compound & symmetry & case & functional & remark & E$_{vac}$ − E$_{VBM}$ [eV] & measured \\
\hline
Al$_{2}$O$_{5}$V & #63 & (011) facet & r2SCAN+U+rVV10 & - & 5.26 & - \\
AlInS$_{4}$Zn & #11 & (001) facet & r2SCAN+rVV10 & - & 7.09 & - \\
tausonite (O$_{3}$SrTi) & - & (110) facet & r2SCAN+rVV10 & - & 6.37 & O3SrTi (cubic perovskite, Pm-3m): ionisation energy 7.5 eV ((001) face, photoelectron spectroscopy) \\
CrO$_{7}$P$_{2}$ & #4 & (001) facet & r2SCAN+U+rVV10 & - & 8.94 & - \\
CdZn3O4 & P3m1 & (11-20) surface & r2SCAN & - & 5.88 & - \\
CuGeO$_{3}$ & #14 & (100) facet & r2SCAN+U+rVV10 & - & 7.26 & - \\
B$_{2}$Na$_{2}$O$_{6}$Pb & #148 & (0001) facet & r2SCAN & - & 4.25 & - \\
C$_{3}$N$_{6}$Sm$_{2}$ & #167 & (01$\bar{1}$2) facet & r2SCAN+rVV10 & 4f levels left out & 6.02 & - \\